Simulation summary

compound  symmetry  system  method  remark  result  experimental value
NiAl2S4  P-3m1, #164  -  r2SCAN+U+rVV10  -  volume 19.5 Å^3/atom  -
orthorhombic RuB2  -  -  DFT-PBEsol  -  ρ_calc 7.68 g/cc; formation energy ΔEcp relative to the most competing phases -14 meV atom⁻¹; density of states at the Fermi energy 0.20 per eV per atom  density 7.567 g/cm³ (X-ray)
La2Ga2Se  R-3m  -  DFT-r2SCAN  -  net magnetization 0.00 μ_B/atom  -
WNiB  Pnma, #62  -  DFT-r2SCAN  -  ρ_calc 13.72 g/cc; formation energy ΔEcp relative to the most competing phases 14 meV atom⁻¹; cohesion energy 6.64 eV atom⁻¹; density of states at the Fermi energy 0.55 per eV per atom  -
monoclinic LaTaO4  -  substitutional Zr impurity at the Ta site  r2SCAN, against HSE06's band edges  -  donor ionization energy ΔED from the conduction band edge 3.92 eV; acceptor energy level EA measured from the top of the valence band 1.10 eV; deepest defect level measured from the nearest band edge 1.10 eV  -
AgMg2InTe4  I-42m, #121  -  r2SCAN+rVV10  -  ρ_calc 4.86 g/cc; formation energy ΔEcp relative to the most competing phases 9 meV atom⁻¹; cohesion energy 3.10 eV atom⁻¹  -
Ta3P  P4_2/n, #86  -  DFT-r2SCAN  -  volume 16.2 Å^3/atom  volume 16.15 Å³/atom (diffraction)
ScInS3  C2/m, #12  -  r2SCAN+rVV10  -  K0 64 GPa  -
Ba16YAg8Sc7O32(111) surface  I4/mmm, #139  -  DFT-r2SCAN  perhaps lowered by a distortion  surface energy 0.95 J m⁻²  -
YMgAg  P-62m, #189  -  DFT-r2SCAN  -  net magnetization 0.00 μ_B/atom  -
Hg2CdTe2Se  Cmc21  interstitial Ga  the study of a defect (r2SCAN+rVV10, against HSE06's band edges)  -  defect formation energy for a midgap Fermi level, minimized over the allowed atomic chemical potentials 1.10 eV; midgap interstitial formation energy E_form relative to the elemental phase 0.38 eV  -
Na2MgSiO4(010) surface  Pc, #7  -  G0W0@r2SCAN, with the vacuum from r2SCAN  about 0.4 eV less on a face of like energy  EA (G0W0) 0.49 eV; IP (G0W0, most stable surface) 7.89 eV  -
PbCu3S4  I-42m, #121  -  DFT-r2SCAN  -  volume 19.9 Å^3/atom  -
Pb2O3  P21/c  (100) surface  HSE06, as a correction to r2SCAN+rVV10  -  HSE06 ionization potential 5.90 eV; EA (HSE06) 3.88 eV  -
Li2SrP2  I4/mmm, #139  -  Slack's formula on r2SCAN's elastic constants  -  phonon thermal conductivity at T = 300 K (Slack model) 30.8 W/m·K  -
Hf5CrSb2(210) surface  I4/mcm, #140  -  DFT-r2SCAN  -  surface energy 1.52 J m⁻²  -